Simulation summary

When NbSeZr$_2$ [P4/nmm, no. 129] is calculated with r2SCAN, the calculated E$_g$ is 0.0 eV.

When Cs$_2$GaNaOS$_2$ [P2$_1$/c, no. 14] is calculated with r2SCAN, the compression modulus is 19 GPa.

We ran HSE06 on molybdenum(VI) oxide-II and found that its calculated direct band gap is 4.23 eV and its calculated electronic band gap E$_g$ with SOC included is 3.29 eV. Measurements on MoO3 (Pnma) find a band gap of 2.9 eV (direct). Measurements on MoO3 (orthorhombic alpha-MoO3, Pnma) find a smallest direct gap of 3.2 eV (nanostructure, diffuse reflectance spectroscopy).

We ran r2SCAN on the (100) half-Heusler yttrium platinum antimonide surface and found that its workfunction is 3.8 eV.

We ran r2SCAN on Li2MgHgP2 [I-42d] and found that its G is 41 GPa and its Young's modulus (Y) is 99 GPa.

When Nb6MoB8C3 [P-3m1] is calculated with r2SCAN, the calculated E$_g$ is 0.0 eV.

When BaO$_{12}$Sc$_2$Sr$_3$Ta$_2$ [Pn$\bar{3}$, no. 201] is calculated with r2SCAN, the cell volume per atom is 13 Å³ per atom.

We ran r2SCAN on PdPtHg2 [I4/mmm] and found that its intrinsic resistivity at 300 K is 4 μΩ cm.

When Al$_3$GaN$_4$ [I$\bar{4}$2m, no. 121] (temperature: 300) is calculated with Boltzmann equation in PET-MAD, on a structure that the potential relaxed and DFT didn't, the average lattice thermal conductivity at room temperature from the Boltzmann transport equation with a machine-learned potential is 100.19 W/(m K), the phonon thermal conductivity in the direction of highest conductivity at room temperature from Boltzmann transport calculations with an ML potential is 103.26 W/(m K), the Boltzmann-transport lattice thermal conductivity κ$_l$ along the poorest-conducting direction at room temperature from a machine-learned force field is 94.04 W/(m K), the anisotropy factor κ$_{lat}$(max)/κ$_{lat}$(min) at room temperature from the BTE with MLIP force constants is 1.10, the directionally averaged lattice thermal conductivity κ$_L$ of the isotopically pure crystal at room temperature from the phonon BTE with an ML potential is 104.54 W/(m K) and the mean frequency-normalised phonon linewidth at room temperature from MLIP-based Boltzmann transport is 0.25 %.

When Al$_{12}$CdNi$_3$Zn$_2$ [I4$_1$/amd, no. 141] is calculated with r2SCAN, the E$_{form}$ is -0.2 eV per atom.

We ran r2SCAN on Ti3Ni20P6 [Fm-3m] and found that its calculated density is 7.59 g cm⁻³, its energy above the lowest-energy combination of other phases is 27 meV/atom, its cohesion energy is 4.91 eV per atom and its Fermi-level density of states is 0.65 per eV per atom.

We ran r2SCAN on AlInLi$_2$ [F$\bar{4}$3m, no. 216] and found that its E$_{form}$ is -0.3 eV per atom.

When the (100) Cu$_3$Gd$_2$Mn$_2$Ni$_5$ surface [Cmcm, no. 63] is calculated with r2SCAN, the specific surface energy is 1.8 J/m².

When MgCd2Sb6 [F222] (temperature: 600, bands: hse06, carriers: electrons, doping: 19) is calculated with AMSET without the carriers' screening of phonons (r²SCAN's bands fitted to HSE06's, with spin-orbit coupling), the POP share of the total electron scattering rate at 600 K (pure crystal) is 94 %, the Fröhlich scattering rate for electrons in the pristine material at 600 K is 34.6 per ps, the AMSET n-type conductivity at 600 K for n = 10¹⁹ cm⁻³ is 424 S/cm and the thermoelectric power from AMSET for 10¹⁹ electrons/cm³ at 600 K is -133 μV/K.

We ran r2SCAN on FeGeS$_4$Sn$_2$ [P1, no. 1] and found that its E$_{form}$ is -0.3 eV per atom.

We ran r²SCAN, from the Fermi surface on ThB4 [P4/mbm] and found that its average Drude plasma frequency is 4.87 eV.

When Y5Cd2Bi [I4/mcm] is calculated with r2SCAN, the compression modulus is 56 GPa.

When CrSi$_4$W [P6$_4$22, no. 181] is calculated with r2SCAN, the calculated density is 7.66 g cm⁻³, the energy above the lowest-energy combination of other phases is 71 meV/atom and the cohesion energy is 5.24 eV per atom.

When B$_2$GeTiV$_4$ [I4/mcm, no. 140] is calculated with r2SCAN, the calculated E$_g$ is 0.0 eV.

When AlHV$_3$ [P4$_2$/mnm, no. 136] is calculated with r2SCAN, the G is 69 GPa and the Young's modulus (Y) is 183 GPa.

When BBr$_3$Mo$_8$S$_{16}$ [R32, no. 155] is calculated with r²SCAN+rVV10, the calculated E$_g$ is 1.2 eV.

We ran HSE06 on K$_2$O$_7$PdV$_2$ [C2/c, no. 15] and found that its calculated E$_g$ is 3.0 eV.

We ran r²SCAN+U on Cu$_2$O$_4$Zr [I4$_1$/a, no. 88] and found that its highest magnetic moment on any atom is 0.64 Bohr magnetons, its μ$_{0M}$ is 0.00 T and its lowest energy among non-FM spin configurations, referenced to FM is -2 meV per magnetic atom.

When O$_3$TiV [R$\bar{3}$, no. 148] (start: r²SCAN) is calculated with DFT (r²SCAN), the E$_g$ (r2SCAN starting point of G0W0) is 0.75 eV.

When Sc12C5S7 [P-31m] is calculated with PBEsol, the intrinsic resistivity at 300 K is 28 μΩ cm.

When BeSiTeZr$_2$ [P$\bar{6}$m2, no. 187] is calculated with r2SCAN, the G is 91 GPa and the Young's modulus (Y) is 218 GPa.

We ran HSE06 on Ba$_4$H$_{10}$Ru [Cmmm, no. 65] and found that its calculated E$_g$ is 1.8 eV.

When O$_5$PbSr$_4$ [I4, no. 79] is calculated with HSE06, the calculated direct band gap is 4.03 eV.

We ran r2SCAN on Y$_2$S$_3$ (yttrium(III) sulfide) [Pnma, no. 62] and found that its calculated E$_g$ is 1.0 eV. Measurements on Y2S3 (monoclinic, P21/m) find a band gap of 2.58 eV.

We ran r²SCAN+rVV10 on As$_4$In$_2$MgSn [I$\bar{4}$2m, no. 121] and found that its calculated density is 5.03 g cm⁻³, its energy above the lowest-energy combination of other phases is 0 meV/atom and its cohesion energy is 3.23 eV per atom.

We ran HSE06 on Mg$_4$N$_{12}$TeV$_6$ [I$\bar{4}$3m, no. 217] and found that its calculated direct band gap is 2.29 eV.

We ran r²SCAN+rVV10 on the (102) AlKSb$_4$ surface [Pnma, no. 62] (remark: perhaps lowered by a distortion) and found that its specific surface energy is 0.6 J/m².